Computed values

At the DD-PBE0+SOC level, Bi2WO6 [No. 41] (pressurized to 8 GPa) shows a calculated minimum direct band gap of 2.899 eV. At the PBEsol+D3(BJ) level, LiZnAs [No. 186] shows a calculated minimum direct band gap of 0.556 eV. Experiment gives LiZnAs (F-43m) a band gap of 1.51 eV (300 K, optical absorption edge). According to rMS-RPBEl, TeO2 [Fdd2] has a calculated minimum direct band gap of 3.955 eV. In experiments on TeO2 (alpha-TeO2 (paratellurite), P41212), the smallest direct gap is 3.79 eV (powder, diffuse reflectance spectroscopy). According to HSE06, Mg4NbPN6 [No. 8] has a calculated minimum direct band gap of 3.573 eV and a direction-averaged hole mass mh (harmonic mean) of 1.639 m0. According to WC, AlB2PAs2 [No. 44] (-1% [010] uniaxial strain) has a calculated minimum direct band gap of 1.228 eV. At the evGW@r²SCAN level, FePTe [P21/c] shows a calculated minimum direct band gap of 1.322 eV. According to TASK, Au3VSe4 [No. 215] ((110)-plane biaxial strain: +0.75%) has a calculated minimum direct band gap of 0.885 eV. At the r²SCAN0 level, Hg3S2Se [Cmc21] shows a calculated minimum direct band gap of 0.981 eV. At the PBEsol level, SrGeP2 [No. 122] shows a calculated minimum direct band gap of 1.071 eV. According to HSE06+D3(BJ), ScAs3S6 [No. 160] has a calculated minimum direct band gap of 1.434 eV and a direction-averaged hole mass mh (harmonic mean) of 0.759 m0. At the HSE06 level, GaAlB2Sb4 [Cm] shows a calculated minimum direct band gap of 0.753 eV. At the HSEsol level, 2H-PbI2 [P-3m1] shows a calculated minimum direct band gap of 2.830 eV. Measurements on it find a band gap of 2.32 eV (hexagonal, 298 K).